compound; space group; theory; volume [Å³ per atom]; expt.
ZnAl2SnP4; No. 121; DFT (r2SCAN); 21.5; -
BaNi5Ge3; No. 63; DFT (r2SCAN); 15.5; -
LiSr2AlGe2; No. 72; r2SCAN+rVV10; 24.0; -
ScMn2Al5; No. 139; DFT (r2SCAN); 15.5; -
ErMnNi4; No. 216; DFT (r2SCAN); 13.4; -
Ca2Hf7O16; No. 148; PBE0; 12.2; volume 12.21 Å³/atom (diffraction)
Cu3SiO4; No. 66; r2SCAN+U; 12.6; -
PrNdSb4; No. 12; rev-vdW-DF2; 29.4; -
NaCu3O2; No. 72; hybrid DFT (HSE06); 13.1; -
Zr3SiO8; I-42m; hybrid DFT (HSE06); 10.6; -
KPtPb4; No. 71; DFT (r2SCAN); 35.2; -
Sr3Sn2O7; No. 36; r2SCANh; 14.1; Sr3Sn2O7 (Cmcm): volume 14.12 Å³/atom (diffraction)
Zr2TaTe6; No. 12; DFT (r2SCAN); 31.0; -
Rh3In2S2; No. 166; DFT (r2SCAN); 17.9; -
CsScTe2; No. 166; hybrid DFT (HSE06); 36.0; -
MgPd7Au4; No. 2; DFT (r2SCAN); 15.8; -
Y4Zn3Al; No. 47; DFT (r2SCAN); 22.9; -
Ca2Ni2Cu; No. 71; DFT (r2SCAN); 18.2; -
GdBi4O8; Cm; DFT (r2SCAN); 16.4; -
wurtzite magnesium telluride; No. 186; r2SCAN+rVV10; 33.4; volume 32.42 Å³/atom (diffraction)
Mg2VRh5B2; P4/mbm; DFT (r2SCAN); 12.7; -
L12 Pt3Ag; Pm-3m; DFT (r2SCAN); 15.6; volume 14.83 Å³/atom (diffraction)
Fe5Ir7; No. 65; DFT (r2SCAN); 13.4; -
tetrapalladium sulfide; No. 114; revTPSS; 14.5; -
Si2Te; No. 63; hybrid DFT (HSE06); 27.2; -
Sr4Se3; No. 166; DFT (PBEsol); 33.5; -
Mg2Cd2TeSe3; No. 5; r2SCAN+rVV10; 28.7; -
NaCaBi; No. 189; DFT (r2SCAN); 30.3; -
skutterudite Sn3Ir2Se3; -; DFT (r2SCAN); 22.9; -
CsLi2BS3; No. 62; DFT (r2SCAN); 23.1; volume 23.10 Å³/atom (diffraction)
Ag2HfTe3; No. 12; r2SCAN+rVV10; 27.5; -
CsCuZrSe3; No. 63; DFT (r2SCAN); 27.1; volume 26.32 Å³/atom (153 K, diffraction)